Simulation summary

Formula; Space group; Case; Method; Remark; Result; experiment
WMo3VC5; Amm2; +2% uniaxial strain along [001], other dimensions held; DFT-PBEsol; -; "density of states N(E) averaged over approximately E_F ± 0.2 eV 0.388 states/eV per atom; strain energy per atom 6.575 meV/atom; uniaxial stress (+ tensile, − compressive) 11.65 GPa"; -
Ba2FePbO6; Fm-3m, No. 225; at 12 GPa; DFT-PBEsol; not the ground state; "density of states N(E) averaged over approximately E_F ± 0.2 eV 0.288 states/eV per atom; degree of spin polarisation around E_F -70.33 %; maximum site-projected spin moment 2.532 μB"; -
Sc5BiSe4; Immm, No. 71; -1% biaxial strain in the (001) plane; DFT-HSE06; -; density of states N(E) averaged over approximately E_F ± 0.2 eV 0.464 states/eV per atom; -
ZrFePd2; I4/mmm, No. 139; -; r2SCAN-L; -; "density of states N(E) averaged over approximately E_F ± 0.2 eV 0.661 states/eV per atom; avg. Fermi velocity v_F 3.974 10⁵ m/s; degree of spin polarisation around E_F -50.36 %; maximum site-projected spin moment 2.708 μB"; -
AgAuNiBi; P3m1, No. 156; -; DFT-HSE06; -; "density of states N(E) averaged over approximately E_F ± 0.2 eV 0.366 states/eV per atom; avg. Fermi velocity v_F 7.216 10⁵ m/s"; -
CoTe; I4/m, No. 87; -; r2SCAN+SOC; -; density of states N(E) averaged over approximately E_F ± 0.2 eV 0.730 states/eV per atom; -
Re4Fe2PtPd3; P4mm, No. 99; on the lattice of Re4Fe2PtNi3; DFT-HSE06; -; "density of states N(E) averaged over approximately E_F ± 0.2 eV 0.545 states/eV per atom; degree of spin polarisation around E_F 6.06 %; maximum site-projected spin moment 2.699 μB"; -
ZrAu4; I4/m; -1% biaxial strain in the (001) plane; optB86b-vdW; -; density of states N(E) averaged over approximately E_F ± 0.2 eV 0.391 states/eV per atom; -
NbMo2CrN4; P3m1, No. 156; -; v2-sregTM; -; density of states N(E) averaged over approximately E_F ± 0.2 eV 0.549 states/eV per atom; -
LaNiCoSn2; P4/nmm, No. 129; -; DFT (LDA); -; "density of states N(E) averaged over approximately E_F ± 0.2 eV 0.740 states/eV per atom; degree of spin polarisation around E_F 6.77 %; maximum site-projected spin moment 0.618 μB"; -
Au3Li7; C2/m, No. 12; -; HISS; -; density of states N(E) averaged over approximately E_F ± 0.2 eV 0.281 states/eV per atom; -
NaLaTa2O6; Fm-3m, No. 225; -; SCAN; -; density of states N(E) averaged over approximately E_F ± 0.2 eV 0.280 states/eV per atom; -
Pt4CuZn3; I4/mmm, No. 139; +1.5% biaxial strain in the (110) plane; DFT-PBEsol; -; "density of states N(E) averaged over approximately E_F ± 0.2 eV 0.282 states/eV per atom; strain energy per atom 6.244 meV/atom; average in-plane stress (tensile positive) 4.857 GPa"; -
RuPd8; I4/mmm, No. 139; -; DFT-PBEsol; doubtful: two programs disagree under PBEsol; density of states N(E) averaged over approximately E_F ± 0.2 eV 1.558 states/eV per atom; -
Sn3Te4; R-3m; +1.5% biaxial strain in the (0001) plane, other dimensions held; DFT (LDA); -; "density of states N(E) averaged over approximately E_F ± 0.2 eV 0.291 states/eV per atom; strain energy per atom 4.439 meV/atom; average in-plane stress (tensile positive) 1.468 GPa"; -
rhombohedral Cr2Se3; R-3, No. 148; -; DFT-PBEsol; -; "density of states N(E) averaged over approximately E_F ± 0.2 eV 0.225 states/eV per atom; degree of spin polarisation around E_F 91.53 %; maximum site-projected spin moment 2.812 μB"; ordered moment = 2.6 μB (for Cr, 6.5 K, quoted from the magnetic structure study of Adachi et al.)
AuPt2CoGe2; P-6m2, No. 187; -; DFT-PBEsol; -; density of states N(E) averaged over approximately E_F ± 0.2 eV 0.643 states/eV per atom; -
Cr7Ge; Pm-3, No. 200; -1% biaxial strain in the (111) plane; DFT-r2SCAN; -; "density of states N(E) averaged over approximately E_F ± 0.2 eV 0.760 states/eV per atom; strain energy per atom 2.702 meV/atom; average in-plane stress (tensile positive) -3.730 GPa"; -
LaYMn2Al6; Fm-3m; -; DFT-HSE06; -; density of states N(E) averaged over approximately E_F ± 0.2 eV 0.216 states/eV per atom; -
Ca3Ag2AsP3; Cm; -; DFT-r2SCAN; -; density of states N(E) averaged over approximately E_F ± 0.2 eV 0.444 states/eV per atom; -
Pt2Cu3Al5; P4/mmm, No. 123; -; HSE12s; -; density of states N(E) averaged over approximately E_F ± 0.2 eV 0.215 states/eV per atom; -
VReSe4; Cm; -; r2SCAN-L; -; density of states N(E) averaged over approximately E_F ± 0.2 eV 0.314 states/eV per atom; -
InGaBi2; I-42d; +3.6% biaxial strain in the (001) plane; DFT-PBEsol; -; "density of states N(E) averaged over approximately E_F ± 0.2 eV 0.104 states/eV per atom; strain energy per atom 12.43 meV/atom; average in-plane stress (tensile positive) 1.601 GPa"; -
Cs2RbTaOF5; I4mm, No. 107; -; DFT-r2SCAN; doubtful: a missing or small moment may come from starting with too little spin, or none; density of states N(E) averaged over approximately E_F ± 0.2 eV 0.547 states/eV per atom; -
LaCrC2; Amm2; -; DFT-HSE06; -; "density of states N(E) averaged over approximately E_F ± 0.2 eV 0.162 states/eV per atom; degree of spin polarisation around E_F -17.28 %; maximum site-projected spin moment 2.466 μB"; -
Y3In4Al2; C2/m, No. 12; -; DFT-PBEsol; -; density of states N(E) averaged over approximately E_F ± 0.2 eV 0.367 states/eV per atom; -
Pt3Ir2Co5; P3m1, No. 156; -; TM; -; "density of states N(E) averaged over approximately E_F ± 0.2 eV 1.116 states/eV per atom; degree of spin polarisation around E_F -20.67 %; maximum site-projected spin moment 1.923 μB"; -
ordered CdSnS0.5Te1.5; P4mm, No. 99; -; DFT (LDA); -; density of states N(E) averaged over approximately E_F ± 0.2 eV 0.293 states/eV per atom; -
ordered La2GeS0.5Se0.5; Cmmm, No. 65; at 2 GPa; AM05; -; density of states N(E) averaged over approximately E_F ± 0.2 eV 0.302 states/eV per atom; -
Sn2Cd3STe4; C2/m; on the lattice of Sn2Ge3STe4; DFT-r2SCAN; -; density of states N(E) averaged over approximately E_F ± 0.2 eV 0.154 states/eV per atom; -
beta-WP2; -; +6.75% shear strain between [001] and [100]; DFT-HSE06; -; density of states N(E) averaged over approximately E_F ± 0.2 eV 0.119 states/eV per atom; -
NiAl4; I4/m, No. 87; -; DFT (LDA); -; density of states N(E) averaged over approximately E_F ± 0.2 eV 0.411 states/eV per atom; -